Computed values

Crystal & Symmetry & observed & Theory & Result \\
\hline
Rb2PbS2 & P21/c & - & r²SCAN+rVV10 shifted to the HSE06 gap & refractive index at 589 nm (along b) 2.25; refractive index at 589 nm (at 11° from c) 2.27; refractive index at 589 nm (at 27° from a) 2.42 \\
BaIrSi$_2$ & #20 & - & r²SCAN & volume 20.4 Å³ per atom \\
BaMg4AgZn2 & R-3m & - & r²SCAN & absorption of a small sphere in water (400 to 700 nm) 15 μm²/μm³; absorption of a small sphere in water (700 to 1350 nm) 4.1 μm²/μm³ \\
1:2 ordered perovskite barium magnesium tantalate & - & - & HSE & computed least direct gap 5.07 eV; computed band gap with spin-orbit coupling 4.81 eV; computed least direct gap with spin-orbit coupling 4.94 eV \\
H$_5$La$_2$ & #141 & - & r²SCAN & absorption of a small sphere in water (400 to 700 nm) 9.3 μm²/μm³; absorption of a small sphere in water (700 to 1350 nm) 9.2 μm²/μm³ \\
InPd & #63 & - & r²SCAN & volume 17.9 Å³ per atom \\
AlBV & #63 & - & r²SCAN & states at the Fermi level 0.52 per eV per atom \\
Li2CeSnBr8 & P-1 & - & r²SCAN+rVV10 & formation energy -1.48 eV per atom \\
Sc$_7$Zr$_2$ & #162 & - & r²SCAN & colour CIELAB (L*) 77; colour CIELAB (a*) -2; colour CIELAB (b*) 3; colour CIELAB (C*) 3 \\
wurtzite beryllium telluride & - & BeTe (F-43m): refractive index = 2.65 (at 589 nm), electronic permittivity = 6.9 & r²SCAN shifted to the HSE06 gap + spin-orbit coupling & refractive index at long wavelengths 2.60; electronic permittivity 6.77; refractive index at 589 nm 2.75; birefringence at long wavelengths 0.030; birefringence at 589 nm 0.041; Abbe number 15 \\
B$_2$NiO$_6$Pt & #148 & - & HSE & computed band gap 3.90 eV \\
AsPRh & #4 & - & r²SCAN & mean electron effective mass 1.60 electron masses \\
C$_6$TiV$_5$ & #12 & - & r²SCAN & permittivity at 633 nm (ε1) 13; permittivity at 633 nm (ε2) 18 \\
AcV3(BO3)4 & R3 & - & r²SCAN+U & formation energy -2.81 eV per atom \\
BaGe$_2$Pt$_3$ & #12 & - & r²SCAN & field gradient Vzz (Ba) -11.3 ×10²¹ V/m²; field gradient's asymmetry (Ba) 0.10; quadrupole coupling size (Ba) 64.6 MHz; highest NQR line (Ba) 32.4 MHz \\
gurimite (barium orthovanadate) & - & - & r²SCAN shifted to the HSE06 gap & refractive index at 589 nm (across c) 1.99; refractive index at 589 nm (along c) 2.01 \\